DFT results

compound	symmetry	system	method	remark	result	experiment
rhombohedral NaNCO	R3m	-1% isotropic strain within the (11-20) plane	vdW-DF	-	volume 14.7 Å³/atom	unstrained NaNCO (R3m): volume 13.93 Å³/atom (diffraction)
tetragonal diplatinum silicide	-	+3% isotropic strain within the (001) plane	revPBE	-	volume 15.9 Å³/atom	unstrained Pt2Si (I4/mmm): volume 15.49 Å³/atom (diffraction)
cubic NbIr3	Pm-3m	in the HfIr3 lattice	revPBE	without LO-TO splitting	top optical phonon 152 cm-1	-
tetragonal MoRu2Al	P4/mmm	-	SevenNet-0 (machine-learned potential)	-	energy of formation -0.43 eV/atom	-
alpha-germanium telluride	R3m	+2% isotropic strain within the (0001) plane	DFT-r2SCAN	-	energy relative to the unstrained cell 6.108 meV/atom; mean in-plane stress, positive in tension 1.792 GPa	-
rhombohedral diyttrium carbide (Y2C)	R-3m	uniaxial strain ε = +1.5% along [0001]	DFT-PBEsol	-	lattice constant a 3.557 Å; lattice constant c 18.54 Å; density 4.655 g/cm³; mean distance to the nearest neighbour 2.453 Å; shortest distance from C to its first shell of neighbours 2.453 Å; longest distance from C to its first shell of neighbours 2.453 Å	unstrained Y2C (R-3m): a = 3.616, c = 17.965 Å
trigonal RuNbN2	P-3m1	-	DFT-PBEsol	-	density 8.927 g/cm³; mean distance to the nearest neighbour 2.105 Å; lattice constant a 3.027 Å; lattice constant c 10.41 Å; mean distance from the Ru site to its 6 nearest neighbours 2.196 Å	-
K4HgP2	R-3m	-	DFT-PBEsol	-	density 2.847 g/cm³; mean distance to the nearest neighbour 2.892 Å; lattice constant a 5.610 Å; lattice constant c 26.90 Å; mean distance from the Hg site to its 2 nearest neighbours 2.389 Å	a = 5.671, c = 26.977 Å (diffraction)